DFT results

DFT-r2SCAN run on YMn2PN (space group Cmcm, No. 63) finished: magnetic moment = 1.04 μB/atom
DFT-PBEsol run on Cd2Zn4STe5 (space group Cm) finished: formation energy = -0.43 eV/atom
DFT-r2SCAN run on ordered In0.25Ga0.75As (space group Pmm2, No. 25), neutral point defect Cu_i, supercell of 32 atoms finished: calculated widest gap near the Fermi level = 0.498 eV, calculated gap between filled and empty levels = 0.000 eV [experiment: In0.25Ga0.75As (alloy, F-43m): band gap = 1.18 eV (film, strained on GaAs, optical measurement)]
DFT-PBEsol run on RhIn6 (space group P4/mmm) finished: bulk modulus = 60 GPa
MACE-MPA-0 (machine-learned potential) run on LaTiPt2Zn (space group I-4m2) finished: formation energy = -0.87 eV/atom
MACE-MPA-0 (machine-learned potential) run on SrAgBi (11-20) (space group P63mc, No. 186), 9.8-Å-thick slab finished: surface energy = 0.54 J/m2
PBEsol+DMFT run on ZnMnAsO (space group P4/nmm, No. 129), neutral point defect As_Mn, supercell of 32 atoms finished: largest lasting moment of a d shell in the paramagnet = 4.670 μB, largest instantaneous moment of a d shell = 4.703 μB
DFT (LDA) run on Mg6PSe5 (space group R3m, No. 160), distant dopant pair (remark: doubtful: it includes the strain energy of another functional's geometry) finished: interaction energy of the pair (negative for attraction) = -0.058 eV
rSCAN run on tetragonal indium(II) telluride finished: formation energy = -0.37 eV/atom [experiment: formation enthalpy = -17.2 kcal/mol (298 K)]
DFT-PBEsol run on Ta2Mo3 (110) (space group P4/mmm, No. 123), 4.5-Å-thick slab finished: work function = 4.60 eV
HSE06+D3 run on ZrSnS3Se (space group Cm), sheet, 1 layer (remark: doubtful) finished: electron affinity = 6.00 eV
DFT-r2SCAN run on Na4H4ClF7 (space group Cm, No. 8) (remark: doubtful) finished: hole mass (harmonic mean over directions) = 5.538 m_e
r2SCAN+rVV10 run on La2Pt3NiAl4 (space group P-4m2), neutral Pt vacancy (5-fold site), 30-atom cell finished: density of states within about 0.4 eV of the Fermi level = 0.689 states/eV per atom
HSE12s run on Mg3RuZn8 (space group P3m1, No. 156), neutral point defect v_Mg (next to 4 Mg and 12 Zn), supercell of 36 atoms finished: density of states within about 0.4 eV of the Fermi level = 0.210 states/eV per atom
DFT (LDA) run on ordered Ga0.4Al0.6N (space group I-4m2, No. 119), point defect Pb_Al (site 1 of 2), 1/15 substitution (remark: doubtful: it includes the strain energy of another functional's geometry) finished: substitution energy = 6.46 eV
HSEsol run on Y2InN (space group R-3m, No. 166), point defect P_N, 1/7 substitution finished: density of states within about 0.4 eV of the Fermi level = 0.412 states/eV per atom
DFT-PBEsol run on Fe5Co3B8 (space group Cm, No. 8), point defect Mn_Fe (site 2 of 4), 1/10 substitution finished: lattice constant a = 10.42 Å, lattice constant b = 6.000 Å, lattice constant c = 3.924 Å, mean distance from the doped site to its 7 nearest neighbours = 2.129 Å, change in volume per atom = 0.338 %
DFT-HSE06 run on BaPdNiZn (11-20) (space group R3m, No. 160), 8.6-Å-thick slab finished: density of states within about 0.2 eV of the Fermi level = 0.393 states/eV per atom
HISS run on MnAl12 (space group Im-3, No. 204) finished: density of states within about 0.4 eV of the Fermi level = 0.216 states/eV per atom
DFT-PBEsol run on Sc6In2N (space group Fm-3m, No. 225) finished: calculated band gap = 0.00 eV
DFT (LDA) run on LaSF (space group P-6m2), (11-20) surface, 4.1 Å film finished: calculated smallest direct gap = 1.544 eV [experiment: bulk LaSF (P4/nmm): band gap = 2.71 eV (powder, diffuse reflectance)]
DFT-PBEsol run on MgCu2Se2 (space group R-3m, No. 166) finished: calculated smallest direct gap = 0.179 eV
PBEsol+DMFT run on Y3Rh2AgIn3 (space group P31m, No. 157), neutral point defect Rh_Y, supercell of 27 atoms finished: largest lasting moment of a d shell in the paramagnet = 0.076 μB, largest instantaneous moment of a d shell = 1.188 μB
DFT-PBEsol run on ordered LaInZnTe0.5Se2.5 (space group Pm, No. 6) finished: volume = 29.6 Å³/atom
DFT-PBEsol run on Hf3MoC4 (space group P-1) finished: density of states within about 0.4 eV of the Fermi level = 0.318 states/eV per atom
r2SCAN+rVV10 run on Hf3ZrCN2 (space group R3m, No. 160), point defect O_N (next to 6 Hf), 1/8 substitution finished: substitution energy = -1.36 eV
DFT-PBEsol run on clinopyroxene SrCoGe2O6 (001), 7.9-Å-thick slab (remark: doubtful: the result may have an error that comes from the set-up or the analysis) finished: largest spin moment on one atom = 2.508 μB
DFT-PBEsol run on BeZnGe2N4 (space group Ama2, No. 40) finished: volume = 10.3 Å³/atom
DFT-r2SCAN run on Ta2NbSiC4 (space group P3m1, No. 156), point defect Ge_C (next to 1 Nb and 3 Ta), 1/16 substitution finished: density of states within about 0.4 eV of the Fermi level = 0.361 states/eV per atom
vdW-DF run on PtNi6Zn2 (100) (space group C2/m, No. 12), 11.3-Å-thick slab finished: density of states within about 0.2 eV of the Fermi level = 1.264 states/eV per atom, spin polarisation near the Fermi level = -59.58 %, largest spin moment on one atom = 0.652 μB
DFT-r2SCAN run on ordered La7In0.5Al0.5 (space group P4/mmm, No. 123), neutral point defect Al_i, supercell of 32 atoms finished: density of states within about 0.4 eV of the Fermi level = 1.277 states/eV per atom
DFT-r2SCAN run on ScHfPtPd (space group F-43m), neutral Pd vacancy, 32-atom cell, from the pure elements finished: formation energy = 1.78 eV